Crystal	Symmetry	Case	Theory	Remark	Result	experimental value
ordered Hf0.75Ti0.25S2	-	atomically thin sheet	r²SCAN	-	theoretical E_g (direct) 0.957 eV	-
Ga2Al5Sb7	R3m	-1% biaxial strain in the (0001) plane	PBEsol	-	theoretical E_g (direct) 0.688 eV	-
ZrBa2S2Te2	I4/mmm	ε = +3% along [001], all other strain components zero	HSE06	-	theoretical E_g (direct) 0.666 eV; strain energy E_s 5.210 meV/atom; axial stress under uniaxial loading (tensile positive) 1.777 GPa	-
ordered InP0.4As0.6	I-4m2	(110) plane strained biaxially by -0.8%	revPBE0	doubtful: the k-mesh, or the interpolation on it, may be too coarse	theoretical E_g (direct) 1.277 eV	InP0.4As0.6 (alloy, F-43m): band gap = 0.79 eV (film, 77 K, photoluminescence)
Mo2Cu2O7	P-1	-	HSE06	-	theoretical E_g (direct) 2.244 eV; arithmetic mean of the Voigt and Reuss shear moduli 17.32 GPa; E_Hill 47.65 GPa; VRH Poisson's ratio 0.375; polycrystalline P-wave velocity 4.196 km s⁻¹; polycrystalline shear wave velocity 1.875 km s⁻¹	-
wurtzite ZnSe	-	uniaxial [1-100] strain of -2.25%	HISS	-	theoretical E_g (direct) 2.843 eV; directionally averaged hole effective mass (harmonic mean) 0.376 m0; strain energy E_s 3.084 meV/atom; axial stress under uniaxial loading (tensile positive) -1.918 GPa	unstrained ZnSe (wurtzite, P63mc): band gap = 2.8 eV (300 K, direct); unstrained ZnSe (zincblende, F-43m): hole mass = 0.6 m_e
C18H12N4	P-1	at 0.5 GPa	HSE06+D3	-	theoretical E_g (direct) 2.278 eV	-
cubic CdSe	F-43m	-	WC	-	theoretical E_g (direct) 0.417 eV	band gap = 1.7 eV (sphalerite, 300 K, direct)
CdCaOS	P6_3mc	fixed CaZnOS cell	TM	-	theoretical E_g (direct) 2.125 eV	-
ZnBePbSe3	P3m1	-	HSE06	-	theoretical E_g (direct) 1.537 eV	-
Ge3Si2C	Cm	-	GFN1-xTB (tight binding)	doubtful: the gap is so narrow that the bands may be crossed or inverted	theoretical E_g (direct) 0.128 eV	-
Al2In5Sb7	I-4m2	-	HSE06	-	theoretical E_g (direct) 0.696 eV	-
Zn6S2Te3Se	P1	pressure: 2 GPa	HSE06	-	theoretical E_g (direct) 2.297 eV	-
ordered Sn0.25Si0.25Ge0.5	Amm2	-	r2SCAN+rVV10	-	theoretical E_g (direct) 0.275 eV	-
In2Ba2O5	Ima2	uniaxial [010] strain of -1%	DSH	-	theoretical E_g (direct) 3.102 eV	In2Ba2O5 (Ima2): optical gap = 2.94 eV (at an unstated temperature, by diffuse reflectance spectroscopy, on a polycrystal)
ordered MgS0.5Se0.25Te0.25	P3m1	(0001) plane strained biaxially by +2%	WC	-	theoretical E_g (direct) 1.512 eV	-